Simulation summary

Compound; Space group; Case; Method; Result; observed
HgCdMg2S2Se2; Pmm2, orthorhombic; biaxial ε∥ = -1.5%, (010) plane; PBEsol; atomic volume 25.1 Å3/atom; -
HfS2; R-3m, rhombohedral; -; HSEsol; computed direct band gap 2.844 eV; -
RbCdIrI3BrCl2; P1; -; HSE06; atomic volume 36.8 Å3/atom; -
Mn3LiS4F2; P-3m1, trigonal; -; MS-B86bl; "density of electronic states g(E) within roughly 0.2 eV on either side of the Fermi level 0.298 states/eV per atom; degree of spin polarisation around EF 73.03 %; max. atomic spin moment ms 4.293 μ_B"; -
Mo2RuNb; P4/mmm, tetragonal; -; HSE06; bulk modulus 271 GPa; -
HfSiGe2O8; Cmm2, orthorhombic; -; PBEsol; formation energy per atom -2.34 eV/atom; -
zinc-blende HgSe; F-43m; -1.5% uniaxial strain along [111]; LDA; atomic volume 28.0 Å3/atom; unstrained HgSe (F-43m): volume = 28.07 Å³/atom (diffraction)
SrCaMgS3; C2/c; -; PBEsol; computed Eg 2.44 eV; -
Bi2Si2O7; C2/m; at 12 GPa; r2SCAN+D3(BJ); static dielectric constant κ 15.9; -
chalcopyrite BeGeN2; -; biaxial ε∥ = +0.8%, (001) plane; HSE06; computed direct band gap 4.469 eV; unstrained BeGeN2 (Pmc21): band gap = 4.9 eV (powder, diffuse reflectance)
K2GeBr4; C2/m; -1% biaxial strain in the (001) plane; r²SCAN; "lattice parameter a 13.32 Å; unit-cell edge length b 4.199 Å; c-axis length 8.904 Å; crystallographic density Dx 3.530 g/cm³; average nearest-neighbor distance 2.957 Å; shortest Ge nearest-neighbour distance 2.802 Å"; -
Ag2CuIn; F-43m; -; r²SCAN; atomic volume 17.0 Å3/atom; -
LaKSe2; P6_3/mmc, hexagonal; -; HSE06; effective mass of electrons 0.61 m0; -
α-quartz SiO2; P3_221, trigonal; biaxial ε∥ = -2%, (0001) plane; PET-OMAD-S (machine-learned potential); atomic volume 12.4 Å3/atom; unstrained SiO2 (P3121): volume = 12.62 Å³/atom (diffraction)
1T-VTe2; P-3m1; -3% biaxial strain in the (0001) plane; rVV10; atomic volume 26.2 Å3/atom; unstrained VTe2 (C2/m): volume = 24.47 Å³/atom (diffraction)
AlGaHf2; Fm-3m, cubic; -; MS-B86bl; formation energy per atom -0.24 eV/atom; -